Compound; Space group; System; observed; Theory; Remark; Result
ordered PbS0.5Se0.5; P4/nmm; under 1.5 GPa pressure; PbS0.5Se0.5 (alloy, Fm-3m) at ambient pressure: band gap 0.33 eV (300 K); r2SCAN+rVV10; -; calculated VBM–CBM gap 0.6 eV
MnVSb2Br2; Pm; -; -; SevenNet-0 (machine-learned potential); doubtful: it relaxed to a cell whose proportions differ from the given one's by over 8%; E_f -0.3 eV per atom
PbCdS2; P3m1; constrained to the PbCdSe2 lattice; -; r2SCAN; -; calculated VBM–CBM gap 1.7 eV
Li3AuCr2O6; C2/m; -; -; PBE+U; -; highest spin moment of any atom 2.960 μ_B
FeCo6Pt7; P4/mmm; at 10 GPa; -; WC; -; "DOS near E_F (about ±0.4 eV) 1.141 states/eV per atom; spin polarization ratio near the Fermi energy -52.19 %; highest spin moment of any atom 2.885 μ_B"
scandium sesquioxide (Sc2O3); R-3c; +2% uniaxial deformation along [0001]; -; CHGNet 0.3.0 (machine-learned potential); -; "E_strained − E_unstrained 1.958 meV per atom; uniaxial stress (+ tensile, − compressive) 2.703 GPa"
pyrite iridium(IV) oxide; -; +2% biaxial (111) strain at constant perpendicular cell length; -; PBE; doubtful; DOS near E_F (about ±0.4 eV) 0.634 states/eV per atom
Ga2AlP3; I-4m2; -1.5% (001) biaxial strain; -; PBEsol; -; "lattice parameter a 3.797 Å; c-axis lattice parameter 16.56 Å; mass per unit volume 3.609 g/cm³; average nearest-neighbor distance 2.345 Å; minimum distance from Ga to its nearest neighbors 2.343 Å; maximum first-shell bond length around gallium 2.346 Å"
WReSe4; P-6m2; -; -; LDA; -; "DOS near E_F (about ±0.2 eV) 0.630 states/eV per atom; highest spin moment of any atom 0.000 μ_B"
Nb5P6; P63/mcm; +1.5% (0001) biaxial strain; -; PBEsol; -; "DOS near E_F (about ±0.4 eV) 0.460 states/eV per atom; E_strained − E_unstrained 5.136 meV per atom; average of the two in-plane principal stresses (tension taken as positive) 3.360 GPa"
GeHfO3; Amm2; -; -; PBE; -; calculated VBM–CBM gap 2.5 eV
CuPt-ordered GaP0.5As0.5; -; +0.5% uniaxial deformation along [11-20]; -; PBE; -; "c-axis lattice parameter 19.48 Å; mass per unit volume 4.567 g/cm³; average nearest-neighbor distance 2.411 Å; minimum distance from P to its nearest neighbors 2.386 Å; maximum first-shell bond length around phosphorus 2.423 Å"